Simulation summary

At the vdW-DF2 level, a sheet of GaSe (+1.5% biaxial strain in its plane) shows an ionization energy of 5.9 eV. According to PBE, ScNbVMo [Pm] has a cell volume per atom of 17 Å³ per atom. According to PBE, Li4ScNbN4 [P2/m] has a directionally averaged hole effective mass (harmonic mean) of 0.490 m₀. At the PET-MAD-S 1.6 (machine-learned potential) level, NaZnP [P63mc] shows a lowest optical-branch frequency at the BZ center (negative for an imaginary mode) of 35.72 cm⁻¹. According to MACE-MPA-0 (machine-learned potential), Pd$_{3}$Al$_{7}$ [Im$\bar{3}$m] (remark: without LO-TO splitting) has a highest optical phonon frequency at Γ of 347 cm⁻¹. As measured, Ba2MnMoO6 (Fm-3m) has a volume of 13.62 Å³/atom (diffraction). At the MACE-MPA-0 (machine-learned potential) level, Ba$_{2}$MnMoO$_{6}$ [I4/mmm] (remark: not the ground state) shows a cell volume per atom of 14 Å³ per atom. In the lab, MnPt3 (Cu3Au type, Pm-3m) at ambient pressure shows a saturation moment per atom of 1.01 μB (0 K, ordered state). According to LDA, Cu3Au-type MnPt$_{3}$ (at 6 gigapascals) has a total magnetic moment per atom of 1.0 μB per atom. According to PET-OMat-S (machine-learned potential), Li$_{3}$NbS$_{4}$ [P$\bar{4}$3m] has an arithmetic mean of the Voigt and Reuss shear moduli of 6.28 GPa, a modulus of elasticity (Hill average) of 15.90 GPa, a second-order elastic constant C$_{11}$ of 30.41 GPa, a second-order elastic constant C$_{12}$ of 1.83 GPa, a second-order elastic constant C$_{44}$ of 3.35 GPa and a ν (Hill average) of 0.267.